r²SCAN+rVV10 gives CaSnTe$_{2}$ in P4/mmm an E$_{form}$ of -1.09 eV/atom.
DFT (r2SCAN) gives CaZn in Cmcm an E$_{form}$ of -0.25 eV/atom.
r²SCAN+rVV10 gives Pd$_{2}$SeI$_{2}$ in I$\bar{4}$m2 an E$_{form}$ of -0.24 eV/atom.
DFT (r2SCAN) predicts that AlB2-type LuB2 in P6/mmm has an E$_{form}$ of -0.75 eV/atom.
DFT (r2SCAN) gives NaSnP in P6$_{3}$mc an E$_{form}$ of -0.36 eV/atom.
r²SCAN+rVV10 predicts that SnCl$_{2}$ in P$\bar{3}$m1 has an E$_{form}$ of -1.12 eV/atom. Experimentally, SnCl2 (Pnma) has a formation enthalpy of -325.1 kJ/mol (298 K, tabulated standard enthalpy of formation).
r²SCAN+rVV10 predicts that Cu$_{2}$FeGaTe$_{4}$ in P$\bar{4}$m2 has an E$_{form}$ of -0.16 eV/atom.
DFT (r2SCAN) predicts that ScMnFe$_{4}$ in F$\bar{4}$3m has an E$_{form}$ of -0.01 eV/atom.